[PBE+D3(BJ)] AsVSe4 in P-6m2: volume = 20.9 Å³/atom
[PET-OMAD-S (machine-learned potential)] InAl2As3 in P3m1: volume = 24.6 Å³/atom
[LDA] YFeO3 in P63/mmc, +1.5% biaxial strain in the (0001) plane (remark: not the ground state; doubtful): volume = 11.8 Å³/atom; vs measured: unstrained YFeO3 (Pnma): volume 11.19 Å³/atom (diffraction)
[PBE] YSc2AlN4 in P2: volume = 11.9 Å³/atom